1. cubic Ta-Co compound TaCo2 (#227): PET-OMat-S (machine-learned potential) volume per atom 13 Å³/atom; vs experiment: volume = 12.59 Å³/atom (diffraction)
2. AgLiTaNbO6 (R3): PBE calculated E_g 2.6 eV
3. monoclinic Ta2WC3 (tantalum tungsten carbide) (#12), +1.2% uniaxial strain along [010]: PBEsol density of states within about 0.4 eV of the Fermi energy 0.363 states/eV per atom, σ (uniaxial, tension positive) 5.611 GPa
4. rhombohedral Fe-Co-Ni compound Fe4CoNi2 (#166): PBE lattice parameter a 4.045 angstrom, length of lattice vector c 17.23 angstrom, density 8.156 g/cm3, mean distance to the closest neighbouring atom 2.437 angstrom
5. monoclinic PtIrSi2 (platinum iridium silicide) (#11): SevenNet-l3i5 (machine-learned potential) lowest q = 0 optical phonon frequency ν_opt (minus sign if imaginary) 22.26 1/cm
6. tetragonal Fe-Pt-Co compound Fe3Pt2Co3 (#115), -0.5% biaxial strain in the (001) plane: PBE volume per atom 13 Å³/atom
7. Al4MgZnO8 (F-43m): PBE calculated smallest valence-to-conduction band gap at the same k-point 4.309 eV
8. orthorhombic CoSb2, -1% uniaxial strain along [010]: PBEsol lattice parameter a 5.559 angstrom, lattice parameter b 6.265 angstrom, length of lattice vector c 3.352 angstrom, density 8.605 g/cm3, mean distance to the closest neighbouring atom 2.501 angstrom, shortest bond length from Co to its first coordination sphere 2.501 angstrom; vs experiment: unstrained CoSb2 (P21/c): density = 8.34 g/cm³ (300 K)
9. tetragonal Rh-Mo-Al compound RhMoAl2 (#123): PET-OMat-S (machine-learned potential) volume per atom 14 Å³/atom
10. defect chalcopyrite CdGa2Se4 (I-4), +3% biaxial strain in the (001) plane: HSE06 calculated E_g 2.3 eV; vs experiment: unstrained CdGa2Se4 (I-4): band gap = 2.43 eV (single crystal, photoelectric measurements)
11. NbSnSe2Te2, sheet: rev-vdW-DF2 (remark: doubtful) work function φ 5.2 eV
12. trigonal Mo2S3Te (#164), P3m1 order with 5% unlike pairs: LDA (remark: doubtful: it includes the strain energy of another functional's geometry) energy relative to the P3m1 ordering with 20% unlike pairs 6.956 meV per atom
13. CuAl2-type CrSb2 (I4/mcm), spins alternating (100) planes: MS2 net magnetic moment μ 0.0 μB per atom; vs experiment: CrSb2 (I4/mcm): saturation moment per atom = 0.4 μB (saturation moment)
14. CuAu-type NiPt, spins alternating (100) planes: PBE net magnetic moment μ 0.0 μB per atom; vs experiment: NiPt (disordered, Fm-3m): saturation moment per atom = 0.25 μB (disordered, vibrating sample magnetometer)
15. rhombohedral WMoSiN (#160), at 1.5 GPa: WC density of states within about 0.2 eV of the Fermi energy 0.595 states/eV per atom, mean carrier speed at the Fermi energy 4.028 10⁵ m/s
16. rhombohedral Au-In-Sn compound Au2In3Sn (#160): PBEsol lattice parameter a 4.639 angstrom, length of lattice vector c 22.85 angstrom, density 10.03 g/cm3, mean distance to the closest neighbouring atom 2.832 angstrom, shortest bond length from In to its first coordination sphere 2.819 angstrom, largest In–ligand distance in the first coordination shell 2.888 angstrom